Computed values

ordered Al0.5Ga0.5As (No. 8), ordering with Cm symmetry, 50% of pairs unlike
functional: GFN1-xTB (tight binding)
mean atomic volume: 22.8 Å3/atom

rock-salt titanium carbide (No. 225), ε_biax = +0.75% in the (001) plane
functional: MEAM (force field)
mean atomic volume: 10.9 Å3/atom
measured: unstrained TiC (Fm-3m): volume = 10.13 Å³/atom (diffraction)

sinoite (disilicon dinitride oxide)
functional: PBEsol
mean atomic volume: 12.0 Å3/atom
measured: volume = 11.82 Å³/atom (diffraction)

ordered MgS0.5Se0.5 (No. 115)
functional: PBEsol
mean atomic volume: 24.3 Å3/atom

Al2YLaO6 (No. 155), ε_biax = +2.4% in the (0001) plane
functional: PBEsol
mean atomic volume: 10.8 Å3/atom

CuIn2 (P-3m1)
functional: PBEsol
mean atomic volume: 20.1 Å3/atom

Ca3Hg2 (P4/mbm)
functional: r2SCAN
mean atomic volume: 30.2 Å3/atom

ZrSn3O8 (P2)
functional: rigid-ion Morse (force field)
mean atomic volume: 12.0 Å3/atom

silicon (No. 221)
functional: PW91
mean atomic volume: 16.3 Å3/atom
measured: Si (Fd-3m): volume = 20.02 Å³/atom (diffraction)

InGaAl2O6 (R3), -1% biaxial strain in the (10-10) plane
functional: MACE-MPA-0 (machine-learned potential)
mean atomic volume: 9.9 Å3/atom

ordered Sn0.1Si0.4Ge0.5 (No. 160), ε_biax = -0.5% in the (10-10) plane
functional: PET-OMat-S (machine-learned potential)
mean atomic volume: 23.2 Å3/atom

fluorite-type nickel disilicide, [001] axis strained uniaxially by -3%
functional: PBE
mean atomic volume: 13.4 Å3/atom
measured: unstrained NiSi2 (Fm-3m): volume = 13.17 Å³/atom (diffraction)